Compound	Space group	Case	Functional	Remark	Result	expt.
Sc4TiAs5	-	(100)-oriented slab, slab thickness ca. 8 Å, Miller indices {310} in the underlying cubic lattice, Lu substitution at the outermost Sc positions	PBEsol+DMFT	-	maximum long-time d-shell magnetic moment in the paramagnetic phase 0.218 μB; largest instantaneous d-electron local moment 1.591 μB; quasiparticle mass enhancement 1.113	-
Co3NiCu2(11-20) slab	P-6m2	3.7-Å-thick slab	HISS	-	theoretical electronic band gap 0.00 eV	-
LiMn3S4F2	P-3m1	Ge-for-Mn substitution (next to 3 F and 3 S), 1 out of 9	HSE06 hybrid DFT	doubtful: it includes the strain energy of another functional's geometry	energy of substitution 2.00 eV	-
RhNi2Al3(110) slab	P4/mmm	12.3-Å-thick slab	TM	-	work function Φ 4.86 eV	-
ordered Ga0.5Al0.5P0.5Sb0.5	P2/m	neutral Ga on the P site, 32-site supercell, all Δμ = 0 relative to the elemental phases	optB88-vdW	doubtful: it includes the strain energy of another functional's geometry	formation enthalpy 0.76 eV	-
MoCr3Rh4	I4/mmm	-	PBEsol+SOC	not the ground state	DOS near EF (about ±0.2 eV) 0.833 states/eV per atom; largest local magnetic moment (spin contribution) 0.858 μB; largest orbital moment magnitude on any atom 0.007 μB	-
cubic LaAlO3	-	-	r2SCAN meta-GGA	-	V/N 10.8 Å3/atom	volume = 11.11 Å³/atom (diffraction)
Mn2FeAl3	P4/mmm	(110) surface, 8.0 Å film	HSE06 hybrid DFT	-	theoretical electronic band gap 0.00 eV	-
Ag2CuAl	P4mm	Sn-for-Al substitution, 1 out of 8	r2SCAN meta-GGA	-	DOS near EF (about ±0.4 eV) 0.241 states/eV per atom	-
In2Ga3PAs4	Imm2	(100) surface, 8.2 Å film	HSEsol	-	theoretical electronic band gap 1.61 eV	-
UWC2(001) slab	Pnma	11.0-Å-thick slab	DFT (PBEsol)	-	DOS near EF (about ±0.2 eV) 1.104 states/eV per atom	-
MgSe2	C2/m	-	r2SCAN meta-GGA	doubtful: it relaxed to a cell whose proportions differ from the given one's by over 8%	V/N 24.8 Å3/atom	-
Cd2ZnS2Te(100) slab	Imm2	8.3-Å-thick slab	sX-LDA	-	EA 4.12 eV	-
ordered In0.375Ga0.25Al0.375P	Cm	Ru-for-Ga substitution (site 1 of 2), 1 out of 4	r2SCAN meta-GGA	-	a-axis length 25.88 Å; lattice constant b 3.997 Å; c lattice constant 6.871 Å; ⟨d⟩ from the doped site to its 4 NNs 2.283 Å; per-atom volume change ΔV/V0 -0.705 %	-
B20 FeGe	P213	-	HSE06 hybrid DFT	-	theoretical electronic band gap 0.00 eV	band gap = 0 eV (a metal, no gap)
CaPtGe	P31m	neutral interstitial Pt, 27-site supercell, all Δμ = 0 relative to the elemental phases	r2SCAN+SOC	-	formation enthalpy 1.00 eV	-
TaCuZn2	P4mm	-	PET-OMat-S (machine-learned potential)	without LO-TO splitting	highest optical phonon frequency at Γ 203 cm-1	-
KCdSbCl6	P312	neutral interstitial K, supercell of 27 atoms	SOGGA11	-	net magnetic moment of the simulation cell (spin only) 1 μB; largest local magnetic moment (spin contribution) 0.297 μB	-
Mn2AuC	R-3m	Li-for-Au substitution, dopant: Li, 25%	HSE06 hybrid DFT	-	DOS near EF (about ±0.4 eV) 0.289 states/eV per atom; electron spin polarization in an energy window around EF -5.22 %; net magnetic moment of the simulation cell (spin only) 27.04 μB; largest local magnetic moment (spin contribution) 3.537 μB	-
SnSeTe(010) slab	Pnma	6.0-Å-thick slab	DFT (PBEsol)	-	ionization energy 5.03 eV	-
Ca2MnO4	-	(010)-oriented slab, roughly 14 angstroms thick, using the ordered phase's crystallographic axes, outermost calcium atoms replaced by magnesium	DFT (PBEsol)	-	theoretical electronic band gap 0.99 eV	-
SrCa2Al(110) slab	P4mm	8.2-Å-thick slab	r2SCAN meta-GGA	-	⟨dNN⟩ 3.408 Å; slab thickness between the outermost nuclei 5.879 Å; minimum interatomic distance 3.144 Å	-
IrGeSe	-	(001)-oriented slab, roughly 14 angstroms thick, using the ordered phase's crystallographic axes, outermost selenium atoms replaced by sulfur	HISS	doubtful: this k-mesh is coarse for a metal	work function Φ 4.82 eV	-
Ba4SiCl4	C2/m	-	r2SCAN+D3(BJ)-ATM	doubtful	harmonic average of the effective mass of holes over crystal directions 0.932 m0	-